{"formula": "InB3P4", "sg": "R3m", "case": "at 3 GPa", "xc": "PBE", "lattice constant a [Å]": 3.151, "lattice constant c [Å]": 39.69, "density [g/cm³]": 3.958, "mean distance to the nearest neighbour [Å]": 2.026, "mean distance from the P site to its first shell of neighbours [Å]": 1.939}
{"formula": "M'-type YTaO4", "case": "at 5 gigapascals", "xc": "PBE0@PBE", "calculated band gap [eV]": 6.62, "expt.": "YTaO4 (P2/c): optical gap = 5.1 eV (at an unstated temperature, from absorption and luminescence, on a powder)"}
{"formula": "monoclinic ordered TiSi0.75Ge0.25", "sg": "P2/m", "case": "at 15 gigapascals", "xc": "PBEsol", "volume [Å³/atom]": 13.2}
{"formula": "trigonal manganese nickel oxide (Mn2NiO3)", "sg": "P-3m1", "case": "-2.4% strain applied along the [0001] axis", "xc": "PBEsol", "remark": "doubtful: the cells may differ in a second way, such as a distortion that only some of them made, so their differences needn't come from the stated change", "net moment [μB/atom]": 1.58}
{"formula": "Hg6TeS2Se3", "sg": "C2", "xc": "Stillinger-Weber (force field)", "volume [Å³/atom]": 27.9}
{"formula": "monoclinic magnesium zinc cadmium oxide (MgZn3Cd2O6)", "sg": "Cm", "case": "+1% biaxial strain parallel to (100)", "xc": "PW91", "volume [Å³/atom]": 13.8}
{"formula": "NbSi3C4", "sg": "P3m1", "xc": "PW91", "energy of formation [eV/atom]": -0.14}
{"formula": "hexagonal SrAu2 intermetallic", "sg": "P6/mmm", "case": "-1% biaxial strain parallel to (0001)", "xc": "PBE", "lowest optical phonon at the zone centre (negative if imaginary) [cm⁻¹]": 44.81}
{"formula": "Sc2GeTiO7", "sg": "Cm", "xc": "PBE", "remark": "doubtful", "mean electron mass [m_e]": 2.22}
{"formula": "MnFePd3Ni3", "sg": "Pmmm", "case": "+0.8% uniaxial strain along [010]", "xc": "r2SCAN", "longest distance from Mn to its first shell of neighbours [Å]": 2.757, "mean transverse strain [%]": -0.285}
{"formula": "orthorhombic ordered Ba0.5Sr0.5TiO3", "sg": "Amm2", "case": "+3% equibiaxial strain in (001), other strain components zero", "xc": "PBEsol", "remark": "without LO-TO splitting", "top optical phonon [cm-1]": 626}
{"formula": "orthorhombic CoCuAl2 intermetallic", "sg": "Cmme", "case": "+1.5% biaxial strain parallel to (001)", "xc": "LDA (VWN)", "calculated band gap [eV]": 0.00}
{"formula": "tetragonal TiTaRu2 intermetallic", "sg": "P4/mmm", "case": "+2% biaxial strain parallel to (110)", "xc": "AM05", "density of states within about 0.2 eV of the Fermi level [states/eV per atom]": 0.789, "mean Fermi velocity [10⁵ m/s]": 3.587, "energy relative to the unstrained cell [meV/atom]": 12.24, "mean in-plane stress, positive in tension [GPa]": 6.627}
{"formula": "tetragonal strontium aluminum zirconium oxide (SrAl2ZrO6)", "sg": "P4/mmm", "xc": "HSE03", "calculated smallest direct gap [eV]": 3.501}
{"formula": "BaTiO2S", "sg": "P4/mmm", "xc": "MACE-MPA-0+D3(BJ) (machine-learned potential)", "bulk modulus [GPa]": 122}
{"formula": "rhombohedral molybdenum rhenium sulfide (MoReS4)", "sg": "R3m", "xc": "PBE+D3(BJ)", "lattice constant a [Å]": 3.150, "lattice constant c [Å]": 35.73, "density [g/cm³]": 6.659, "mean distance to the nearest neighbour [Å]": 2.398, "shortest distance from S to its first shell of neighbours [Å]": 2.390, "longest distance from S to its first shell of neighbours [Å]": 2.403}